{"compound": "Cu3Au-type Pt3Ti", "system": "cadmium-for-titanium substitution (CdTi), 1 in every 8 substituted", "method": "DFT-r2SCAN", "unit-cell edge length a [Å]": 3.929, "avg. dopant–NN distance (12 neighbors) [Å]": 2.841, "relative variation of the volume per atom [%]": 0.652}
{"compound": "Cd4S3Se", "space_group": "R3m", "system": "Zn substituting for Cd (site 1 of 8), 1 in 24", "method": "DFT-HSE06", "unit-cell edge length a [Å]": 4.191, "unit cell dimension c [Å]": 82.27, "avg. dopant–NN distance (4 neighbors) [Å]": 2.399, "relative variation of the volume per atom [%]": -0.985}
{"compound": "UNa4O5", "space_group": "#87", "method": "DFT-HSE06", "unit-cell edge length a [Å]": 7.570, "unit cell dimension c [Å]": 4.617, "density ρ [g cm⁻³]": 5.147, "mean nearest-neighbor separation [Å]": 2.168, "min. internuclear distance [Å]": 2.000, "lab value": "a = 7.549, c = 4.637 Å (300 K, powder X-ray diffraction)"}
{"compound": "Nb2Si3C5", "space_group": "#156", "system": "boron-for-carbon substitution (BC) (site 3 of 5), 1 in every 20 substituted", "method": "DFT-r2SCAN", "unit-cell edge length a [Å]": 3.178, "unit cell dimension c [Å]": 13.68, "avg. dopant–NN distance (4 neighbors) [Å]": 2.085, "relative variation of the volume per atom [%]": 0.557}
{"compound": "L12 Ni3Ge", "system": "gold-for-nickel substitution (AuNi), 4.17% Au-doped", "method": "DFT-r2SCAN", "unit-cell edge length a [Å]": 3.561, "avg. dopant–NN distance (12 neighbors) [Å]": 2.594, "relative variation of the volume per atom [%]": 2.409}
{"compound": "Ti3InS6", "space_group": "R-3", "system": "Sc substituting for In, 1 in 4", "method": "DFT-r2SCAN", "unit-cell edge length a [Å]": 5.940, "unit cell dimension c [Å]": 19.84, "avg. dopant–NN distance (6 neighbors) [Å]": 2.627, "relative variation of the volume per atom [%]": -13.08}
{"compound": "NbHfSrBaO6", "space_group": "#216", "system": "fluorine-for-oxygen substitution (FO), 1 in every 24 substituted", "method": "DFT-r2SCAN", "unit-cell edge length a [Å]": 8.229, "avg. dopant–NN distance (2 neighbors) [Å]": 2.178, "relative variation of the volume per atom [%]": 0.458}
{"compound": "L12 Fe3Ga", "space_group": "Pm-3m", "system": "Zr substituting for Ga, 1 in 8", "method": "DFT-PBEsol", "unit-cell edge length a [Å]": 3.620, "avg. dopant–NN distance (12 neighbors) [Å]": 2.642, "relative variation of the volume per atom [%]": 1.843}
{"compound": "Mn6N", "space_group": "#12", "method": "DFT-r2SCAN", "unit-cell edge length a [Å]": 4.417, "b [Å]": 7.650, "unit cell dimension c [Å]": 4.062}
{"compound": "SnCu3", "space_group": "#194", "system": "magnesium-for-tin substitution (MgSn), 1 in every 6 substituted", "method": "DFT-r2SCAN", "unit-cell edge length a [Å]": 5.470, "unit cell dimension c [Å]": 4.281, "avg. dopant–NN distance (12 neighbors) [Å]": 2.708, "relative variation of the volume per atom [%]": -1.208}
{"compound": "AlSc3Y2N6", "space_group": "#6", "method": "DFT-r2SCAN", "unit-cell edge length a [Å]": 5.620, "b [Å]": 3.232, "unit cell dimension c [Å]": 7.908}
{"compound": "ordered PbSe0.4Te0.6", "space_group": "#69", "system": "indium-for-lead substitution (InPb) (next to 5 Se and 1 Te), 1 in every 15 substituted", "method": "DFT-r2SCAN", "unit-cell edge length a [Å]": 6.408, "b [Å]": 6.409, "unit cell dimension c [Å]": 31.73, "avg. dopant–NN distance (6 neighbors) [Å]": 3.140, "relative variation of the volume per atom [%]": -0.688}
{"compound": "AlGaSe3", "system": "two-dimensional (2D) nanosheet", "method": "DFT-r2SCAN", "unit-cell edge length a [Å]": 3.683, "b [Å]": 12.94, "vertical height h between the lowest and highest atoms [Å]": 8.683}
{"compound": "SiGe2N4", "space_group": "P21/m", "system": "B substituting for Ge (site 2 of 2), 1 in 8", "method": "DFT-r2SCAN", "unit-cell edge length a [Å]": 7.780, "b [Å]": 2.976, "unit cell dimension c [Å]": 7.825, "avg. dopant–NN distance (4 neighbors) [Å]": 1.616, "relative variation of the volume per atom [%]": -3.686}
{"compound": "Co4Rh", "space_group": "#187", "system": "zinc-for-cobalt substitution (ZnCo) (site 4 of 5), 12.5% Zn-doped", "method": "DFT-r2SCAN", "unit-cell edge length a [Å]": 2.575, "unit cell dimension c [Å]": 20.52, "avg. dopant–NN distance (12 neighbors) [Å]": 2.583, "relative variation of the volume per atom [%]": 2.405}
{"compound": "antiferrodistortive TiSrO3", "system": "scandium-for-strontium substitution (ScSr), 1 in every 8 substituted", "method": "DFT-PBEsol", "unit-cell edge length a [Å]": 5.456, "unit cell dimension c [Å]": 7.777, "avg. dopant–NN distance (12 neighbors) [Å]": 2.661, "relative variation of the volume per atom [%]": -1.519}